ordered Cs0.5Rb0.5H [R-3m] by GGA-PBE (remark: without LO-TO splitting) => top optical phonon 688 cm⁻¹
3C-SiC, +1% biaxial strain in the (001) plane by Tersoff (force field) => volume 10.2 Å³ per atom [lab value: unstrained SiC (F-43m): volume 10.35 Å³/atom (diffraction)]
InGa5P3Sb3 [Cm] by PET-OMat-S (machine-learned potential) => lowest optical phonon at the zone centre (negative if imaginary) 43.25 cm⁻¹
MgSnO2 [P4/nmm] by HSE => calculated band gap 2.79 eV